Computed values

Task: estimate the r2SCAN+rVV10 result for RuTiTeO7 [P-1].
Answer: calculated minimum direct band gap 0.42 eV

Q: What does r2SCAN+rVV10 give for MgZrSnO4 [I4/mmm]?
A: The E_f is -2.73 eV atom⁻¹.

Q: What does r2SCAN meta-GGA give for CuCo3La2Ge4 [P-4m2]?
A: The bulk modulus is 104 GPa.

Task: estimate the r2SCAN meta-GGA result for Sn13Fe2 [P-1].
Answer: net magnetization 0.00 μB/atom

Q: What does r2SCAN+rVV10 give for SnK2I6 [I4/m]?
A: The density ρ is 4.38 g cm⁻³, the energy above the lowest-energy combination of other phases is 12 meV/atom and the energy of cohesion is 2.53 eV atom⁻¹.

Q: What does r2SCAN+rVV10 give for ZrMnSe3 [P2_1/m]?
A: The E_f is -1.27 eV atom⁻¹.

Q: What does r2SCAN meta-GGA give for the (001) facet of GaVTi2 [P4/mmm]?
A: The surface energy per unit area is 1.95 J/m².

Q: What does r2SCAN meta-GGA give for InSc2N3 [P6_3/mcm]?
A: The density ρ is 5.65 g cm⁻³, the energy above the lowest-energy combination of other phases is 332 meV/atom and the energy of cohesion is 5.29 eV atom⁻¹.

Q: What does r2SCAN+rVV10 give for CdTe [Pa-3]?
A: The volume per atom is 31.4 Å³/atom.
Experimentally, CdTe (F-43m) has a volume of 34.01 Å³/atom (diffraction).

Q: What does r2SCAN+rVV10 give for Pb2SbF [R-3m]?
A: The density ρ is 9.07 g cm⁻³, the energy above the lowest-energy combination of other phases is 120 meV/atom, the energy of cohesion is 3.35 eV atom⁻¹ and the N(E_F) is 0.05 per eV per atom.

Q: What does r2SCAN meta-GGA give for Mg3IrO5 [P-421m] (remark: the magnetic order is undecided)?
A: The maximum atomic magnetic moment μ_max is 0.17 Bohr magnetons, the magnetic polarization J is 0.00 T, the abs(P(E_F)) is 2 % and the energetic preference for ferromagnetism over the lowest-lying alternative ordering is 1 meV per magnetic atom.

Task: estimate the r2SCAN+rVV10 result for Cd3Cu7Ni5Sc3 [P6_3mc].
Answer: bulk modulus 143 GPa

Task: estimate the r2SCAN+U+rVV10 result for Cr3Si4O12 [P-1].
Answer: bulk modulus 66 GPa

Q: What does r2SCAN meta-GGA give for WNbSrTe5 [P2_1/m]?
A: The volume per atom is 30.6 Å³/atom.

Task: estimate the r2SCAN meta-GGA result for Ga2PtCaO5 [Pnma].
Answer: net magnetization 0.00 μB/atom

Task: estimate the r2SCAN meta-GGA result for EuCs2O2 [P-1] (remark: the magnetic order is undecided).
Answer: net magnetization 1.25 μB/atom

Task: estimate the r2SCAN+rVV10 result for Li2CrNb2S6 [P-3m1].
Answer: noncollinear stabilization energy relative to the most stable collinear configuration 0.0 meV per magnetic atom, stabilisation energy of non-collinear magnetic order at fixed crystal structure 4.7 meV per magnetic atom, E(lowest coplanar or collinear) − E(noncoplanar) 0.0 meV per magnetic atom, energy lowering from the trial's own spin structure to the most stable one found, whether collinear or non-collinear 0.0 meV per magnetic atom, net magnetic moment per magnetic atom with unconstrained spin directions 0.00 Bohr magnetons and magnetization allowing for noncollinear spins 0.00 T

Task: estimate the r2SCAN meta-GGA result for the (10-17) facet of AuZn2TlO4 [R-3m].
Answer: surface energy per unit area 0.84 J/m²

Task: estimate the r2SCAN+U result for W6Fe3Mn12NiNaO36 [P1].
Answer: shear elastic modulus 43 GPa and Young's modulus of elasticity 114 GPa

Q: What does r2SCAN meta-GGA give for AsF6B [P2_1/c]?
A: The volume per atom is 14.9 Å³/atom.

Q: What does r2SCAN+rVV10 give for the (100) facet of IrTh3H4O4 [Amm2]?
A: The work function Φ is 4.12 eV.

Task: estimate the r2SCAN meta-GGA result for Ni2Fe [Cmmm].
Answer: bulk modulus 200 GPa

Q: What does r2SCAN meta-GGA give for Ta2Mn3Cu [P63/mmc]?
A: The shear elastic modulus is 96 GPa and the Young's modulus of elasticity is 228 GPa.

Task: estimate the r2SCAN meta-GGA result for the (210) surface of CoSe2 [Pbca].
Answer: work function Φ 5.18 eV

Q: What does PBEsol+DMFT at 600 K with U = 6.2 eV and a fixed double counting give for Fe2NiSe3 [Pmmn] (u: 6.2, double counting: fixed, kelvin: 600)?
A: The relative DMFT spectral weight of the magnetic ions at the poorer gap edge (taken as 0 for no gap or a gap set by a wide band) is 0.00 %.

Task: estimate the r2SCAN meta-GGA result for Sn4Pa2O9 [P1].
Answer: volume per atom 16.4 Å³/atom

Task: estimate the DD-r2SCANH with spin-orbit coupling result for zircon-type scandium orthoarsenate [I4_1/amd].
Answer: calculated band gap 7.29 eV

Q: What does r2SCAN meta-GGA give for the (110) facet of InNi5Sc12 [Immm] (no spin)?
A: The work function Φ is 3.60 eV.

Q: What does r2SCAN meta-GGA give for Ta4NiN3 [P6_3/mmc]?
A: The E_f is -0.84 eV atom⁻¹.

Task: estimate the r2SCAN+rVV10 result for Ta3SiBi2 [P1].
Answer: volume per atom 23.1 Å³/atom

Task: estimate the r2SCANh result for Ga2Ir2Th3 [Immm].
Answer: volume per atom 23.1 Å³/atom

Q: What does r2SCAN meta-GGA give for SnRhIn6Cu8O16 [P-1]?
A: The volume per atom is 13.5 Å³/atom.